| Crystal | Symmetry | Theory | Remark | Result | experiment |
|---|---|---|---|---|---|
| SnCdCu$_{2}$Te$_{2}$Se$_{2}$ | C2, monoclinic | DFT-HSE06 | - | calculated smallest valence-to-conduction band separation at the same k-point 0.70 eV | - |
| MnC6H2O4N2·2H2O | P-1 | DFT-HSE06 | - | calculated smallest valence-to-conduction band separation at the same k-point 2.42 eV | - |
| FeSrN$_{2}$ | P-1, triclinic | DFT-HSE06 | - | calculated smallest valence-to-conduction band separation at the same k-point 1.09 eV | - |
| LiRbO | Pnma, orthorhombic | DFT-HSE06 | - | calculated smallest valence-to-conduction band separation at the same k-point 3.91 eV | - |
| NbLiRb$_{2}$S$_{4}$ | Fddd, orthorhombic | DFT-HSE06 | - | calculated smallest valence-to-conduction band separation at the same k-point 3.28 eV | - |
| SrBi2Te4 | R-3m | DFT-HSE06 | - | calculated smallest valence-to-conduction band separation at the same k-point 0.99 eV | - |
| AsSeS | P2$_{1}$/c, monoclinic | DFT-HSE06 | - | calculated smallest valence-to-conduction band separation at the same k-point 1.35 eV | - |
| Y$_{2}$CaO$_{4}$ | Pnma, orthorhombic | PBE0 | - | calculated smallest valence-to-conduction band separation at the same k-point 6.13 eV; density 4.84 g/cm^3; formation energy with respect to competing phases 68 meV per atom | - |
| Zn$_{2}$GeS$_{4}$ | I-42m, tetragonal | r2SCAN+rVV10 | - | calculated smallest valence-to-conduction band separation at the same k-point 2.95 eV | - |
| ZnSnSb2 | I-42d | DFT-HSE06 | - | calculated smallest valence-to-conduction band separation at the same k-point 0.58 eV | band gap 0.4 eV (chalcopyrite, 298 K) |
| MgSnB$_{2}$O$_{6}$ | R-3, rhombohedral | DFT-HSE06 | - | calculated smallest valence-to-conduction band separation at the same k-point 6.00 eV; calculated band gap in the presence of spin-orbit coupling 5.90 eV; density 4.51 g/cm^3; formation energy with respect to competing phases -6 meV per atom | - |
| Rb$_{3}$NbO$_{8}$ | I-42m, tetragonal | r2SCANh | - | calculated smallest valence-to-conduction band separation at the same k-point 4.46 eV; density 3.96 g/cm^3; formation energy with respect to competing phases 90 meV per atom | - |
| BiLa$_{3}$O$_{6}$ | Ibca, orthorhombic | DFT-HSE06 | - | calculated smallest valence-to-conduction band separation at the same k-point 4.04 eV; calculated band gap in the presence of spin-orbit coupling 3.67 eV; density 6.68 g/cm^3; formation energy with respect to competing phases 58 meV per atom | - |
| YNaSiO$_{4}$ | Pnma, orthorhombic | DFT-HSE06 | - | calculated smallest valence-to-conduction band separation at the same k-point 6.25 eV; calculated band gap in the presence of spin-orbit coupling 6.08 eV | - |
| InBiS | C2/m, monoclinic | DFT-HSE06 | - | calculated smallest valence-to-conduction band separation at the same k-point 0.72 eV | - |
| ZnNa$_{2}$Si$_{2}$O$_{6}$ | Fdd2, orthorhombic | DFT-HSE06 | - | calculated smallest valence-to-conduction band separation at the same k-point 5.80 eV; density 3.06 g/cm^3; formation energy with respect to competing phases -5 meV per atom | density 3.1 g/cm³ (zinc chkalovite) |
| HfGeSe$_{3}$ | Pnma, orthorhombic | DFT-HSE06 | - | calculated smallest valence-to-conduction band separation at the same k-point 1.33 eV | - |
| Ca5Ga6O14 | Cmc21 | DFT-HSE06 | - | calculated smallest valence-to-conduction band separation at the same k-point 4.90 eV; density 4.10 g/cm^3; formation energy with respect to competing phases -2 meV per atom | - |
| SnAlCuS$_{4}$ | Imma, orthorhombic | DFT-HSE06 | - | calculated smallest valence-to-conduction band separation at the same k-point 1.52 eV; calculated band gap in the presence of spin-orbit coupling 1.46 eV | - |
| CsAg2NbSe4 | Ama2 | DFT-HSE06 | - | calculated smallest valence-to-conduction band separation at the same k-point 2.40 eV | - |
| SrTeO4 | Pbcn | DFT-HSE06 | - | calculated smallest valence-to-conduction band separation at the same k-point 4.46 eV; calculated band gap in the presence of spin-orbit coupling 4.44 eV; density 5.01 g/cm^3; formation energy with respect to competing phases -130 meV per atom | - |
| α-V$_{2}$Zn$_{3}$O$_{8}$ | - | r2SCAN0 | - | calculated smallest valence-to-conduction band separation at the same k-point 5.66 eV; density 4.99 g/cm^3; formation energy with respect to competing phases 2 meV per atom | band gap 2.96 eV (powder, UV-vis absorption edge with integrating sphere), density 5000 kg/m³ |
| VMg$_{2}$N$_{3}$ | Cmc2$_{1}$, orthorhombic | DFT-r2SCAN | - | calculated smallest valence-to-conduction band separation at the same k-point 2.52 eV | - |
| TaHoCa$_{2}$O$_{6}$ | P2$_{1}$/c, monoclinic | r2SCANh | 4f levels left out | calculated smallest valence-to-conduction band separation at the same k-point 5.54 eV; calculated band gap in the presence of spin-orbit coupling 5.42 eV | - |
| HgAg$_{2}$GeSe$_{4}$ | I-42m, tetragonal | DFT-HSE06 | - | calculated smallest valence-to-conduction band separation at the same k-point 0.49 eV | - |
| SnZnNa$_{2}$O$_{4}$ | P2/m, monoclinic | DFT-HSE06 | - | calculated smallest valence-to-conduction band separation at the same k-point 3.46 eV | - |
| P2Te2O9 | Cc | DFT-HSE06 | - | calculated smallest valence-to-conduction band separation at the same k-point 5.07 eV; calculated band gap in the presence of spin-orbit coupling 4.91 eV; density 4.40 g/cm^3; formation energy with respect to competing phases -14 meV per atom | band gap 4.3 eV |
| Sr2Zn2As3 | C2/m | DFT-HSE06 | - | calculated smallest valence-to-conduction band separation at the same k-point 0.74 eV; calculated band gap in the presence of spin-orbit coupling 0.65 eV; density 5.20 g/cm^3; formation energy with respect to competing phases 3 meV per atom | - |
| HgAg$_{2}$GeSeS$_{3}$ | Cm, monoclinic | DFT-HSE06 | - | calculated smallest valence-to-conduction band separation at the same k-point 1.04 eV | - |
| PbSr$_{6}$O$_{8}$ | Fm-3m, cubic | DFT-HSE06 | - | calculated smallest valence-to-conduction band separation at the same k-point 3.14 eV; calculated band gap in the presence of spin-orbit coupling 3.02 eV; density 5.41 g/cm^3; formation energy with respect to competing phases 6 meV per atom | - |
| MoMg$_{3}$O$_{6}$ | R3, rhombohedral | DFT-HSE06 | - | calculated smallest valence-to-conduction band separation at the same k-point 4.02 eV | - |
| Ga$_{2}$BAs$_{3}$O$_{12}$ | P6$_{3}$/m, hexagonal | r2SCANh | - | calculated smallest valence-to-conduction band separation at the same k-point 5.08 eV; density 4.35 g/cm^3; formation energy with respect to competing phases 15 meV per atom | - |